Calculated properties

r²SCAN run on Cs3Tl2GaO6 [No. 12], +1.5% (010) biaxial strain, out-of-plane dimension fixed finished: calculated band-gap energy = 1.4 eV
vdW-DF3-opt1 run on Br [I4/mmm] finished: calculated band-gap energy = 0.0 eV
HSEsol run on Sb4As2SeS2 [No. 1], P1 site ordering finished: calculated band-gap energy = 0.0 eV
HSE run on TaMoW2 [Fm-3m] finished: calculated band-gap energy = 0.0 eV
HSE06+D3 run on TiZr3SSe7 [No. 156], +3.6% (0001) biaxial strain, out-of-plane dimension fixed finished: calculated band-gap energy = 1.0 eV
GGA-PBEsol run on CdZn2STe2 [No. 21], (001) biaxial strain, ε = +1% finished: calculated band-gap energy = 0.0 eV
r²SCAN run on HfTiAsSb [No. 156], P3m1-type order, 12% pairs of dissimilar atoms finished: calculated band-gap energy = 0.0 eV
HSE run on In2HfBr2I4 [No. 12] finished: calculated band-gap energy = 2.8 eV
HSE run on CsYHgSe3 [Cmcm], -0.75% uniaxial strain along [010] finished: calculated band-gap energy = 2.4 eV [observed: unstrained CsYHgSe3 (Cmcm): band gap = 2.54 eV (single crystal, (001) face, single-crystal optical absorption)]
SCAN run on Cs2SrSe2O8 [No. 166] finished: calculated band-gap energy = 4.7 eV
optB86b-vdW run on Cr3C2 [Cmcm], -1.2% uniaxial strain along [010] finished: calculated band-gap energy = 0.0 eV [observed: unstrained Cr3C2 (Pnma): band gap = 0 eV (metallic, no gap)]
WC run on Bi2InS4I [No. 12], (001) biaxial strain, ε = +3% finished: calculated band-gap energy = 1.2 eV